When Pt substituting for Ni (next to 4 Co, 6 Cu and 2 Ni) in CoNiCu2 (Cm) (25% Pt) is calculated with BLYP, the density of states within about 0.4 eV of the Fermi level is 0.989 states/eV per atom, the spin polarisation near the Fermi level is -61.66 %, the net spin moment of the cell is 7.839 μB and the largest spin moment on one atom is 1.637 μB. We ran WC on HfScN₂ (P4/mmm) and found that its density of states within about 0.4 eV of the Fermi level is 0.203 states/eV per atom. When TiZrCN (P4mm) is calculated with DFT-PBEsol, the density of states within about 0.4 eV of the Fermi level is 0.249 states/eV per atom. When tetragonal Fe₂B is calculated with DFT (LDA), the density of states within about 0.4 eV of the Fermi level is 0.997 states/eV per atom, the spin polarisation near the Fermi level is -5.77 % and the largest spin moment on one atom is 1.595 μB. Experimentally, Fe2B (I4/mcm) has an ordered moment of 1.9 μB (tetragonal CuAl2-type, for Fe). When a neutral vacant thorium site (site 2 of 2) in ThGa (Pnma) (supercell size: 32 atoms) is calculated with DFT-r2SCAN, the density of states within about 0.4 eV of the Fermi level is 0.833 states/eV per atom. We ran DFT-PBE on rocksalt LaSb (Fm3̄m) and found that its density of states within about 0.4 eV of the Fermi level is 0.170 states/eV per atom. We ran DFT-PBEsol on a neutral vacant palladium site in L11 PtPd (supercell size: 32 atoms) (remark: doubtful) and found that its density of states within about 0.4 eV of the Fermi level is 1.519 states/eV per atom. When a tin atom occupying an antimony lattice site in β-tin-type InSb (doped with 12.5% tin and biaxially strained by -0.8% in the (001) plane) is calculated with DFT-PBEsol, the density of states within about 0.4 eV of the Fermi level is 0.396 states/eV per atom.